First-principles data

BiCa2OSbSr2(100) surface (#107), 9.5 Å thick
functional: hybrid DFT (HSE06)
calculated minimum vertical band gap: 0.427 eV

cesium dibromoiodide(11-20) surface (#166), 6.4 Å thick
functional: r2SCAN+SOC
calculated minimum vertical band gap: 2.456 eV

AlGaN2(010) surface (#33), 9.4 Å thick
functional: DFT (r2SCAN)
calculated minimum vertical band gap: 2.869 eV

InPS2Se2(100) surface (#5), 5.9 Å thick
functional: hybrid DFT (HSE06)
calculated minimum vertical band gap: 2.091 eV

Cs2Se, (010) film, about 10 Å thick, with Tl for the outermost Cs
functional: DFT (r2SCAN)
calculated minimum vertical band gap: 2.470 eV

MgZn3Te4 (P3m1), (11-20) surface, 4.3 Å film
functional: hybrid DFT (HSE06)
calculated minimum vertical band gap: 3.604 eV
experimental value: bulk MgZn3Te4 (alloy, F-43m): band gap 2.4 eV (UV-vis-NIR transmittance)

CaAl2Te4 (P4/nbm), (100) surface, 12.0 Å film
functional: hybrid DFT (HSE06)
calculated minimum vertical band gap: 2.478 eV

Al2InPSb2(11-20) surface (#156), 4.3 Å thick
functional: hybrid DFT (HSE06)
calculated minimum vertical band gap: 2.278 eV

diphosphorus trisulfide (#31), two-dimensional structure, thickness of 2 layers
functional: HSE12s
calculated minimum vertical band gap: 3.547 eV

H6RuSr2 (#225)
functional: DFT (PBEsol)
calculated minimum vertical band gap: 2.209 eV

scandium oxybromide (#59)
functional: HSEsol
calculated minimum vertical band gap: 4.833 eV

AsOYZn (#166)
functional: DFT (PBEsol)
calculated minimum vertical band gap: 0.769 eV
experimental value: AsOYZn (P4/nmm): band gap 1.9 eV (optical)

Ba2N3Ta(001) surface (#15), 6.6 Å thick
functional: HSE12s
calculated minimum vertical band gap: 2.529 eV

alpha-GaHO2 (#62)
functional: hybrid DFT (HSE06)
calculated minimum vertical band gap: 5.471 eV
experimental value: GaHO2 (α, orthorhombic, Pnma): optical gap 5.27 eV (direct allowed, sol-gel film on quartz annealed at 300 C, UV-VIS absorption)

RbNaCdO2 (C2/c), (001) surface, 4.8 Å film
functional: hybrid DFT (HSE06)
calculated minimum vertical band gap: 2.362 eV

silver trifluoride(001) surface (#62), 8.4 Å thick
functional: hybrid DFT (HSE06)
remark: doubtful
calculated minimum vertical band gap: 0.582 eV

tin monosulfide(010) surface (#19), 8.9 Å thick
functional: GW (G₀W₀@r2SCAN)
calculated minimum vertical band gap: 2.114 eV
experimental value: bulk SnS (orthorhombic, Pnma): smallest direct gap 1.3 eV (bulk)

Br2Cl4Rb2Zr(010) surface (#12), 14.5 Å thick
functional: hybrid DFT (HSE06)
calculated minimum vertical band gap: 4.517 eV
experimental value: bulk Br2Cl4Rb2Zr (alloy, Fm-3m): optical gap 3.78 eV (optical band gap)

AlCuIrNb (#216)
functional: N12-SX
calculated minimum vertical band gap: 1.701 eV

Cd4S3Se2Zn(010) surface (#8), 4.1 Å thick
functional: BEEF-vdW
calculated minimum vertical band gap: 2.111 eV

AsBiHg(11-20) surface (#156), 10.2 Å thick
functional: DFT (r2SCAN)
calculated minimum vertical band gap: 0.674 eV

As4Ga4InP(010) surface (#44), 8.1 Å thick
functional: hybrid DFT (HSE06)
calculated minimum vertical band gap: 1.826 eV

Br2Li4NNa (#166)
functional: HSE12s
calculated minimum vertical band gap: 2.579 eV
harmonic mean of the directional hole effective masses: 1.092 m_0

BaAg2Te2 (Pnma)
functional: hybrid DFT (HSE06)
calculated minimum vertical band gap: 1.548 eV

BrClO2Tl2 (#25), two-dimensional structure, 1 monolayer
functional: LAK
calculated minimum vertical band gap: 1.694 eV

LaNiBi (F-43m), (110) surface, 4.7 Å film
functional: DFT (r2SCAN)
calculated minimum vertical band gap: 0.750 eV

CaCoH6Na(110) surface (#216), 9.8 Å thick
functional: DFT (r2SCAN)
calculated minimum vertical band gap: 2.285 eV

AuTlBr4 (C2/m), sheet, 2 layers
functional: HISS+SOC
calculated minimum vertical band gap: 2.225 eV

CuK4RbSb2 (#166)
functional: HSEsol
calculated minimum vertical band gap: 1.583 eV

K2Ni3S4 (Fddd)
functional: HSE12s
calculated minimum vertical band gap: 2.988 eV

BeZn4S5 (R3m)
functional: hybrid DFT (HSE06)
calculated minimum vertical band gap: 3.626 eV
harmonic mean of the directional hole effective masses: 0.450 m_0

As4Ga4SZn (#160)
functional: optB86b-vdW
calculated minimum vertical band gap: 0.422 eV